Calculated properties

formula; symmetry; case; experiment; method; volume per atom [Å^3/atom]
C34H42N6NiS4; P-1; at 1 gigapascals; C34H42N6NiS4 (P-1) at ambient pressure: volume 10.96 Å³/atom (296 K, diffraction); r2SCAN+D3(BJ); 9.2
perovskite SrNbNO2; -; -; -; PET-MAD-S 1.6 (machine-learned potential); 13.0